Calculated properties

Nb4Ti3Mo2 in P-3m1, with the lattice vectors of Nb4W3Mo2 by HSE06 → calculated band-gap energy 0.00 eV
LuAP in P21/m, with the lattice vectors of ScAlO3 by HSE06 → calculated band-gap energy 6.49 eV
half-Heusler ZrIrAs in F-43m by PBEsol → calculated band-gap energy 0.47 eV
MgSbAs in I212121 by r2SCAN → calculated band-gap energy 1.13 eV
LuAgO in P4/nmm by PBEsol+SOC → calculated band-gap energy 0.00 eV
Y3Hg2In in P4/mmm by LDA → calculated band-gap energy 0.00 eV
Tl2CdZnF6 in P4/mmm, biaxially strained by +1.2% in the (001) plane by HSE06 → calculated band-gap energy 5.08 eV
4H-zinc sulfide, +2% [11-20] uniaxial strain by HSE12 → calculated band-gap energy 3.71 eV; vs measured: unstrained ZnS (4H, P63mc): band gap 3.85 eV
K3NaN4Br2 in Cm, on the lattice of K3NaN4Cl2 by HSEsol → calculated band-gap energy 0.00 eV
ScZrRuCu in P4mm by PBEsol → calculated band-gap energy 0.00 eV
hexagonal cadmium sulfide, biaxially strained by +1.5% in the (11-20) plane by PBEsol → calculated band-gap energy 0.93 eV; vs measured: unstrained CdS (hexagonal, P63mc): band gap 2.42 eV
BaAl2S4 in Ama2 by revPBE0 → calculated band-gap energy 5.27 eV; vs measured: BaAl2S4 (cubic, Pa-3): band gap 4.1 eV
Sr3Ti2ZrO9 in P-3m1, +2.4% biaxial strain in the (0001) plane, other dimensions held by HSE03 → calculated band-gap energy 3.23 eV
ordered BeSe0.25Te0.75 in P-4m2, at 4 GPa by LDA (VWN) → calculated band-gap energy 1.69 eV
SrBi2HfO6 in R3 by PBEsol → calculated band-gap energy 3.05 eV
ordered LaTe0.5S0.5 in R3m, with the lattice vectors of Y2TeS by HSE06 → calculated band-gap energy 0.00 eV
zinc metastannate in Amm2 by AM05+U → calculated band-gap energy 0.80 eV; vs measured: ZnSnO3 (R-3): optical gap 3.7 eV (at an unstated temperature, by optical absorption)
BaCaAuSb in F-43m by HSE12s → calculated band-gap energy 0.75 eV
RhAl3 in P63/mmc, with the lattice vectors of CoAl3 by MS-B86bl → calculated band-gap energy 0.00 eV
ordered Sn0.5Si2.5As4 in Pm by HSE06 → calculated band-gap energy 0.00 eV
Sn5GeSi4C2 in Cm, -2% biaxial strain in the (001) plane by HSEsol → calculated band-gap energy 0.00 eV
CsKAg2Te2 in P-3m1, with the lattice vectors of CsKNa2Te2 by revPBE0+SOC → calculated band-gap energy 1.96 eV
weberite-type La3TaO7, uniaxially strained by +1% along [100], zero transverse strain by GW (G0W0 from r2SCAN) → calculated band-gap energy 5.40 eV; vs measured: unstrained La3TaO7 (orthorhombic weberite, Cmcm): band gap 4.6 eV
NaS in P-6m2 by PBEsol → calculated band-gap energy 0.64 eV
HfRhNiCu in Pmmm, -0.8% biaxial strain in the (001) plane by WC → calculated band-gap energy 0.00 eV
AuO2F6 in P-1, at 1 GPa by r2SCAN+D3(BJ)-ATM → calculated band-gap energy 0.68 eV
ordered W0.25Mo0.75Se2 in P-6m2, +1.5% [11-20] uniaxial strain by AK13 → calculated band-gap energy 1.00 eV
Ti2WC2 in Cm by PBEsol → calculated band-gap energy 0.00 eV
GaAl2N3 in P3m1, biaxially strained by +2% in the (0001) plane by PBEsol → calculated band-gap energy 2.76 eV; vs measured: GaAl2N3 (alloy, P63mc): band gap 4.87 eV (film, optical transmittance and reflectance)
YMoN3 in Ama2, biaxially strained by +0.75% in the (010) plane by MN15 → calculated band-gap energy 3.74 eV
CaAgRhH6 in F-43m by DD-r2SCANH → calculated band-gap energy 3.91 eV
Cd2ZnSeTe2 in P3m1 by HSE06 → calculated band-gap energy 1.31 eV